First-principles data

CoAgCu₃ (I4mm) by PET-OMat-S (machine-learned potential) -> volume 12.9 Å³ per atom
PbCuO2 (P4/mmm) by MACE-MPA-0 (machine-learned potential) -> volume 14.2 Å³ per atom
InGaAsP (Pmm2) by PET-OMAD-S (machine-learned potential) -> volume 24.0 Å³ per atom
ZrTi₃MoN₅ (R3m), -1.6% biaxial strain in the (0001) plane by PET-OMat-S (machine-learned potential) -> volume 10.0 Å³ per atom
K₂ZrMoO₆ (P4/mmm), at 2 GPa by PET-OMat-S (machine-learned potential) -> volume 13.4 Å³ per atom
fcc Ir by GFN1-xTB (tight binding) -> volume 15.2 Å³ per atom [expt.: volume 14.15 Å³/atom (diffraction)]
ScZrCo₂In (Cmmm) by DFT-LDA -> volume 15.8 Å³ per atom
TaVO5 (P2/m) by PBEsol+U -> volume 11.2 Å³ per atom [expt.: TaVO5 (Pnma): volume 16.19 Å³/atom (diffraction)]
BeZnSTe (Cm), +0.8% biaxial strain in the (001) plane by DFT (PBEsol) -> volume 20.5 Å³ per atom
Li₃Mn₃SbO₈ (C2/m), +3.6% biaxial strain in the (001) plane by DFT (PBEsol) -> volume 11.0 Å³ per atom
h-BN (P6₃/mmc) by rev-vdW-DF2 -> volume 8.9 Å³ per atom [expt.: volume 9.04 Å³/atom (diffraction)]
TiTaN₂ (P4/mmm), +3% biaxial strain in the (001) plane by PET-OMat-S (machine-learned potential) -> volume 10.7 Å³ per atom
Ni₂VSi (Pmm2) by PW91 -> volume 11.7 Å³ per atom
ZrSe₂ (Fm3̄m) by DFT-LDA -> volume 22.4 Å³ per atom
NbW₂VSi₅ (Cm) by r2SCAN meta-GGA -> volume 14.0 Å³ per atom
Sn₄S₇Se (R3m), +2.4% biaxial strain in the (0001) plane by DFT (PBEsol) -> volume 24.4 Å³ per atom
LaTaO4 (P-4m2) by r2SCAN meta-GGA -> volume 12.5 Å³ per atom [expt.: LaTaO4 (Cmc21): volume 13.61 Å³/atom (diffraction)]
InAs (P4/nmm) by r²SCAN+rVV10 -> volume 24.3 Å³ per atom [expt.: InAs (F-43m): volume 27.79 Å³/atom (diffraction)]
WMoS₄ (P6̄m2), -1.2% biaxial strain in the (0001) plane by MACE-MPA-0+D3(BJ) (machine-learned potential) -> volume 17.5 Å³ per atom
PtPdNi2 (C2/m), -2% uniaxial strain along [100] by BLYP -> volume 14.1 Å³ per atom
CdZnSn₂O₆ (R3) by DFT (PBE) -> volume 12.7 Å³ per atom
cubic BaPbO₃ (Pm3̄m) by DFT (PBEsol) -> volume 15.9 Å³ per atom [expt.: BaPbO3 (C2/m): volume 15.47 Å³/atom (diffraction)]
Fe (I4/mmm), -3% biaxial strain in the (100) plane by MEAM (force field) -> volume 11.3 Å³ per atom [expt.: unstrained Fe (Im-3m): volume 11.76 Å³/atom (298 K, diffraction)]
TaNbCo6 (P4/mmm), at 8 GPa by PET-OMAD-S (machine-learned potential) -> volume 11.2 Å³ per atom